| Crystal | Symmetry | Case | Method | Remark | Volume [Å³ per atom] | experiment |
|---|---|---|---|---|---|---|
| A15 Nb3Si | Pm-3n | - | DFT (PBEsol) | - | 16.2 | Nb3Si (Pm-3m): volume 18.79 Å³/atom (diffraction) |
| hexagonal Mg4As2S | P-6m2 | P-6m2 order with 50% unlike pairs | PW91 | - | 28.1 | - |
| tetragonal SrCaHfRuO6 | I-4 | - | DFT (PBEsol) | - | 12.3 | - |
| tetragonal CuIn4 | I4/mmm | - | r2SCAN meta-GGA | - | 22.5 | - |
| β-gallium | - | - | PET-OMat-S (machine-learned potential) | doubtful: it relaxed to a cell whose proportions differ from the given one's by over 8% | 19.3 | volume 18.54 Å³/atom (248 K, diffraction) |
| tetragonal Sr2RuNbO6 | I4/m | +0.75% biaxial strain in the (001) plane | DFT (PBE) | - | 12.9 | - |
| hexagonal SnSSe | P6_3mc | +0.75% biaxial strain in the (0001) plane | PBE+D3(BJ) | - | 24.4 | - |
| magnesite (magnesium carbonate) | - | - | PET-OMat-S (machine-learned potential) | - | 9.6 | volume 9.31 Å³/atom (297 K, diffraction) |
| orthorhombic Co3GeSi2 | Cmmm | +2% biaxial strain in the (010) plane | DFT (PBEsol) | - | 11.2 | - |
| tetragonal ordered Mg0.2Zn0.8S | I-4 | - | PET-MAD-S 1.6 (machine-learned potential) | - | 20.2 | - |
| tetragonal calcium copper oxychloride (Ca2CuO2Cl2) | I4/mmm | - | r2SCAN meta-GGA | - | 16.1 | volume 15.99 Å³/atom (diffraction) |
| hexagonal TiMoN2 | P-6m2 | -1% biaxial strain in the (0001) plane | r2SCAN meta-GGA | - | 9.8 | - |
| orthorhombic TaVO4 | Cmmm | at 5 GPa | DFT (PBEsol) | - | 10.7 | - |
| trigonal GaTaCGe | P3m1 | - | PET-OMat-S (machine-learned potential) | - | 16.4 | - |
| hexagonal Ti3Nb2Al3 | P6_3/mcm | -0.75% biaxial strain in the (10-10) plane | DFT (PBEsol) | - | 16.8 | - |
| trigonal TiSn2S6 | P-3m1 | -1.6% biaxial strain in the (0001) plane | CHGNet 0.3.0+D3(BJ) (machine-learned potential) | - | 20.7 | - |
| trigonal H2PtO2 | P-3m1 | - | LDA+U | - | 8.2 | - |
| TiZrGeSi3 | C222 | - | DFT (PBEsol) | - | 15.5 | - |
| Na4HgAs2 | R-3m | - | DFT (PBEsol) | - | 27.9 | - |
| cubic LuCdSn | F-43m | - | DFT (PBE) | - | 27.0 | - |
| cubic K3BiCl6 | Fm-3m | - | DFT (PBEsol) | - | 34.9 | - |
| rhombohedral Ru2CoNiAl4 | R-3m | - | revTPSS | - | 12.4 | - |
| hexagonal boron arsenide (BAs) | P-6m2 | - | DFT-LDA | - | 17.6 | BAs (F-43m): volume 13.63 Å³/atom (diffraction) |
| rhombohedral Ta3Al2C3Si2 | R3m | - | DFT (PBEsol) | - | 12.7 | - |
| rhombohedral HgPbSSe | R3m | - | DFT (PBE) | - | 25.9 | - |
| trigonal HfV5CN5 | P3m1 | -3.6% biaxial strain in the (0001) plane | r2SCAN meta-GGA | - | 8.8 | - |
| LiAgCl2 | R-3m | - | PBE+D3 | - | 21.9 | - |
| HfNbGe2Si2 | C2 | +1% uniaxial strain along [010] | PET-OMat-S (machine-learned potential) | - | 16.4 | - |
| monoclinic Ag2In2Sn | Cm | +2% biaxial strain in the (100) plane | DFT (PBEsol) | - | 21.5 | - |
| w-boron nitride | P6_3mc | - | DFT-LDA | - | 5.8 | BN (F-43m): volume 5.91 Å³/atom (diffraction) |
| trigonal ordered Hf0.5Zr0.5S2 | P-3m1 | +4.5% biaxial strain in the (0001) plane | PBE+D3(BJ) | - | 23.2 | - |
| Al2InGaSe6 | P-3m1 | - | PET-MAD-S 1.6 (machine-learned potential) | - | 24.4 | - |